1. AuPd₄ (Immm, orthorhombic): EAM (force field) V/N 15.2 Å^3/atom
2. As₄Ba₂CrNi₂W (C222, orthorhombic), SL with (m, n) = (1, 1): SevenNet-0 (machine-learned potential) V/N 21.4 Å^3/atom
3. Ag₄BiIn (F4̄3m, cubic): PET-OMAD-S (machine-learned potential) formation energy per atom 0.02 eV/atom
4. Ge₂STe (Pm, monoclinic): rev-vdW-DF2 V/N 25.7 Å^3/atom
5. Cr₈GaIn (P4/m, tetragonal), SL with (m, n) = (1, 1): r2SCAN-L (remark: not the ground state; doubtful) V/N 12.4 Å^3/atom
6. Br₂Cl₂Li₂Mn (Pmm2, orthorhombic), SL with (m, n) = (2, 2): r2SCAN formation energy per atom -1.75 eV/atom
7. InGaSe3 (R3m): r2SCAN+D3(BJ) unit-cell parameter a 3.921 angstrom, c 28.69 angstrom, crystallographic density D_x 5.498 g/cm3, avg. NN distance r_NN 2.495 angstrom, mean nearest-neighbour (NN) distance of gallium for a coordination number of 4 2.453 angstrom
8. AlGa (C2/m), 4 + 4 superlattice: r2SCAN electronic density of states near the Fermi level (within about 0.4 eV) 0.339 states/eV per atom
9. Ge₂PdPtZr (I4̄m2, tetragonal): LDA optical reflectivity at a wavelength of 589 nm 52.36 %, real refractive index (589 nm) 3.109, imaginary refractive index (589 nm) 3.036, real refractive index (193 nm) 1.882, imaginary refractive index (193 nm) 2.277
10. L12 CoPt₃: PET-OMat-S (machine-learned potential) V/N 14.6 Å^3/atom; vs measured: volume 14.06 Å³/atom (diffraction)
11. NiAgIn4 (P4/nbm), 1 + 1 superlattice: vdW-DF3-opt1 electronic density of states near the Fermi level (within about 0.4 eV) 0.462 states/eV per atom
12. Ge₂Pt (Fm3̄m, cubic): RPA@r2SCAN formation energy per atom -0.23 eV/atom
13. NbTaGa (P63/mmc): HSE06 calculated energy gap 0.00 eV
14. SiTiZr (P4/nmm, tetragonal), SL with (m, n) = (1, 1): AM05 calculated energy gap 0.00 eV
15. AlGaSSeTe (Cc, monoclinic), SL with (m, n) = (1, 1): optB88-vdW calculated energy gap 1.85 eV
16. Ni₂Se₆Te (P3̄1m, trigonal): r2SCAN (remark: doubtful: it includes the strain energy of another functional's geometry) formation energy per atom -0.11 eV/atom
17. CdHg₂S₄Zn (Pm, monoclinic), SL with (m, n) = (2, 2): HSE06 V/N 24.3 Å^3/atom
18. F₂MnO (P4/mmm, tetragonal): r2SCAN V/N 13.0 Å^3/atom
19. Cu₃In (Pm3̄m, cubic): r2SCAN electronic density of states near the Fermi level (within about 0.4 eV) 0.279 states/eV per atom
20. SSe₂Sn₂TeZn₂ (P3m1, trigonal), SL with (m, n) = (2, 2): r2SCAN+rVV10 electronic density of states near the Fermi level (within about 0.4 eV) 0.097 states/eV per atom
21. AuGeHfSi (P4/nmm, tetragonal): revTPSS V/N 17.0 Å^3/atom
22. MoW (P4/nmm, tetragonal), SL with (m, n) = (2, 2): PBEsol+DMFT (remark: doubtful: the result may have an error that comes from the set-up or the analysis) quasi-particle mass in units of the bare band mass 1.052
23. AsMgPSi (P4̄, tetragonal), SL with (m, n) = (2, 2): SCAN+rVV10 harmonic mean of the directional hole effective masses 0.321 m0
24. HfSi₂W₂Zr (Fmm2, orthorhombic): HSE06 electronic density of states near the Fermi level (within about 0.4 eV) 0.520 states/eV per atom